Simulation summary

With DFT-PBE, we obtain for TaGaP (space group P-62m, #189) (remark: doubtful: it includes the strain energy of another functional's geometry) an E_f of -0.18 eV per atom.
With DFT-PBE, we obtain for Cd3Zn2Se4Te (space group Cm) an E_f of -0.60 eV per atom.
Calculations on hexagonal Na3Bi (space group P63/mmc) with PBE0 yield a computed E_g (direct) of 0.860 eV. As measured, Na3Bi (P63/mmc) has a band gap of 0.3 eV (film, 2 layers, 5 K, scanning tunnelling spectroscopy).
With DFT-PBEsol, we obtain for Ta4CN (space group P31m) (+0.5% biaxial strain in the (0001) plane) a near-Fermi-level density of states (DOS, window half-width ≈ 0.4 eV) of 0.335 states/eV per atom, a total energy per atom referenced to zero strain of 0.980 meV per atom and an average in-plane normal stress (+ tensile, − compressive) of 2.634 GPa.
Calculations on In2PSb (space group P-4m2, #115) with DFT-PBEsol (remark: doubtful) yield a C44 of 30.49 GPa, a ν_H of 0.311, an estimated Vickers hardness (empirical correlation) of 3.420 GPa, a polycrystalline P-wave velocity of 3.934 km/s, a polycrystalline transverse sound velocity of 2.062 km/s and a Debye temperature from elastic constants of 221.5 K.
With DFT-r2SCAN, we obtain for TaCr2 (space group P6_3/mmc, #194) a V/N of 13.7 Å³/atom. In the lab, it shows a volume of 14.11 Å³/atom (diffraction).
With r²SCAN+D3(BJ), we obtain for TaPtS4 (space group P2/m, #10) a crystal density of 7.018 g/cm³, a mean nearest-neighbor separation of 2.422 Å, a lattice constant a of 5.663 Å, a lattice parameter b of 3.509 Å, a c-axis lattice parameter of 6.004 Å and a conventional-cell β of 90.25 degrees.
Calculations on RuCuAl4 (space group I422, #97) with DFT-r2SCAN yield a near-Fermi-level density of states (DOS, window half-width ≈ 0.2 eV) of 0.475 states/eV per atom.
Calculations on cubic hafnium oxide (space group Fm-3m, #225) with DFT-PBE yield a directionally averaged hole effective mass (harmonic mean) of 0.731 mₑ.
Calculations on MnNi2Cu2 (space group I4/mmm, #139) with PET-OMat-S (machine-learned potential) yield a C44 of 109.5 GPa, a ν_H of 0.295, a polycrystalline P-wave velocity of 4.933 km/s, a polycrystalline transverse sound velocity of 2.662 km/s and a Debye temperature from elastic constants of 390.4 K.
With HSE06@PBE, we obtain for Si2GeN4 (space group P21/m) a computed E_g (direct) of 5.133 eV.
Calculations on Li3SbS4 (lithium thioantimonate) (space group P-43m, #215) with GW (G0W0 from PBE) yield a computed band gap E_g of 4.86 eV.
With LAK, we obtain for ZrSe2 (zirconium diselenide) (space group P4_2/nmc, #137) a computed band gap E_g of 0.92 eV. Experiment gives ZrSe2 (P-3m1) a band gap of 1.18 eV.
Calculations on Zn2SnGeO6 (space group R3, #146) with MACE-MPA-0 (machine-learned potential) yield an E_f of -1.65 eV per atom.
Calculations on Pb2ZrTiO6 (PZT 50/50) (space group Fm-3m, #225) with HSE03 yield a computed E_g (direct) of 3.720 eV.
With DFT-PBEsol, we obtain for NaVO2 (space group C2/m, #12) (-1% biaxial strain in the (001) plane) a computed band gap E_g of 0.00 eV.
Calculations on HfZr3 (space group P63/mmc) with DFT-PBEsol yield a V/N of 22.2 Å³/atom.
With DFT-PBE, we obtain for TaRhCo2 (space group P4/mmm) (+1.5% biaxial strain in the (100) plane, other dimensions held) (remark: without LO-TO splitting) an ω_max(Γ) of 229 cm^-1.
Calculations on LiNbO3-type magnesium metasilicate (-2.4% uniaxial strain along [1-100], other dimensions held) with rigid-ion Morse (force field) yield a frequency of the lowest Γ-point optical mode (negative values denote imaginary frequencies) of 209.0 cm^-1.
Calculations on HfZrTi2O8 (space group Pm, #6) (+2% uniaxial strain along [001], other dimensions held) with GLLB-SC yield a computed band gap E_g of 5.92 eV.
With DFT-PBEsol, we obtain for AuSn2Bi2 (space group C222, #21) a near-Fermi-level density of states (DOS, window half-width ≈ 0.2 eV) of 0.509 states/eV per atom.
With DFT (LDA), we obtain for CrGa4 (space group C2/m, #12) a near-Fermi-level density of states (DOS, window half-width ≈ 0.4 eV) of 0.556 states/eV per atom and a largest local spin magnetic moment μ_spin of 2.232 μ_B.
With DFT (LDA), we obtain for Mo2Se3Te (space group Imm2, #44) (remark: doubtful: it includes the strain energy of another functional's geometry) an E_f of -0.59 eV per atom.
Calculations on Sr2InTaO6 (space group P4/mmm, #123) with AM05 (remark: doubtful: it includes the strain energy of another functional's geometry) yield an E_f of -2.66 eV per atom.